Computed values

compound & space group & system & observed & functional & result \\
\hline
YNiSb & F$\bar{4}$3m, cubic & structure relaxed at the r²SCAN level & - & r2SCAN with its own U and V & theoretical VBM–CBM gap 0.3 eV \\
Bi2O2Se & I4/mmm & - & volume = 18.49 Å³/atom (diffraction) & r2SCANh & V/N 18 Å3/atom \\
potassium lead chloride & P2$_1$/c, monoclinic & - & volume = 27.44 Å³/atom (diffraction) & B3LYP & V/N 33 Å3/atom \\
Y$_5$Pb$_3$ & P6$_3$/mcm, hexagonal & - & - & optB86b-vdW & V/N 29 Å3/atom \\
Cs$_3$Cu$_2$I$_5$ & Pnma, orthorhombic & - & - & optB86b-vdW & formation energy -1.0 eV atom⁻¹ \\
Ni$_2$NbAl & Fm$\bar{3}$m, cubic & - & - & r2SCAN+D4 & V/N 13 Å3/atom \\
zircon-type terbium(III) phosphate & - & - & - & vdW-DF3-opt2, under hydrostatic pressure & bulk modulus 147 GPa \\
pyrite-type silicon diphosphide & - & - & volume = 15.28 Å³/atom (diffraction) & rVV10 & V/N 16 Å3/atom \\
MnPSe3 & R-3 & on the r2SCAN+rVV10 structure & optical gap = 2.5 eV & G0W0@r2SCAN & theoretical min. direct gap 2.68 eV \\
gallium(III) antimonide & - & - & longitudinal speed of sound = 4.3 km/s, transverse speed of sound = 2.52 km/s, Debye temperature = 266 K (zincblende, 300 K) & r2SCAN meta-GGA & longitudinal velocity of sound 4.25 km s⁻¹; transverse sound velocity v$_t$ 2.51 km s⁻¹; characteristic Debye temperature Θ 268 K \\
zinc monoarsenide & Pbca, orthorhombic & - & volume = 19.49 Å³/atom (300 K, diffraction) & r2SCANh & V/N 19 Å3/atom \\
Na3MoO4Cl & P4/nmm & - & - & revPBE & formation energy -2.0 eV atom⁻¹ \\
iron(III) selenite & P6$_3$/m, hexagonal & - & Fe2(SeO3)3 (phase not stated): formation enthalpy = -1706.2 kJ/mol (298 K) & r2SCAN meta-GGA & formation energy -1.1 eV atom⁻¹ \\
orthorhombic calcium metagermanate perovskite & - & - & a = 5.269, b = 7.445, c = 5.261 Å (diffraction, on the paper's own axes) & DFT (PBE) & lattice parameter a 5.373 Å; b lattice parameter 7.545 Å; lattice constant c 5.324 Å \\
rock-salt samarium(II) sulfide & Fm$\bar{3}$m, cubic & valence configuration includes 4f & longitudinal speed of sound = 4.171 km/s (NaCl type, polycrystal), transverse speed of sound = 2533 m/s (NaCl type, polycrystal), Debye temperature = 267 K (black, from elastic constants, calculated from measured sound velocities, sound velocity) & DFT (PBE) & longitudinal velocity of sound 4.23 km s⁻¹; transverse sound velocity v$_t$ 2.59 km s⁻¹; characteristic Debye temperature Θ 288 K \\
niobium(V) fluoride & C2/m, monoclinic & r2SCAN+rVV10 optimized structure & formation enthalpy = -1814 kJ/mol, or -3.133 eV per atom (at 298 K, by fluorine combustion calorimetry) & RPA & formation energy -3.1 eV atom⁻¹ \\